DFT results

marcasite-type iron diselenide
functional: LAK, Reuss's bound, as under hydrostatic pressure
K_0: 56 GPa
expt.: bulk modulus 114.1 GPa (marcasite, single crystal, 298 K, third-order Birch-Murnaghan fit, K0' fixed at 4.6, single-crystal X-ray diffraction)

Mg10Si3O14(OH)4 (Pnn2)
functional: r2SCAN
K_0: 152 GPa
expt.: Mg10Si3O14(OH)4 (superhydrous phase B, Pnnm): bulk modulus 132.2 GPa (300 K, Birch-Murnaghan fit, pressure derivative fixed at 5.8, in situ X-ray diffraction)

diopside (calcium magnesium disilicate)
functional: revPBE+D3
K_0: 112 GPa
expt.: bulk modulus 111.2 GPa (diopside)

tetragonal tungsten silicide (I4/mmm)
functional: HSEsol
K_0: 252 GPa
expt.: bulk modulus 222 GPa

AlB2-type hafnium diboride
functional: rev-vdW-DF2
K_0: 258 GPa
expt.: bulk modulus 222 GPa

MgCu2 (Fd-3m)
functional: PET-MAD, Reuss's bound at 300 K, on a structure that the potential relaxed and DFT didn't
K_0: 85 GPa
expt.: bulk modulus 88 GPa (single crystal, 300 K, adiabatic, from single-crystal elastic constants)

α-zirconium tungstate
functional: revPBE+D3
remark: D3 may have made this false
K_0: 85 GPa
expt.: bulk modulus 104.3 GPa (0 K, resonant ultrasound)

Ta4AlC3 MAX phase
functional: r2SCAN+D4
K_0: 251 GPa
expt.: bulk modulus 260 GPa

Mo2BC (molybdenum boron carbide) (Cmcm)
functional: HSE06+D3
K_0: 379 GPa

LiH (Fm-3m)
functional: vdW-DF3-opt2
K_0: 35 GPa
expt.: bulk modulus 33.6 GPa (polycrystal, 298 K, isothermal, 7Li isotope, Murnaghan fit, static compression)

cubic CsPbCl3 (Pm-3m)
functional: SCAN
K_0: 25 GPa
expt.: bulk modulus 20.5 GPa (cubic perovskite, 323 K, adiabatic, from single-crystal constants, pulse ultrasonic elastic constants)

V2GeC (P63/mmc)
functional: RPBE
K_0: 172 GPa
expt.: bulk modulus 165 GPa (MAX phase)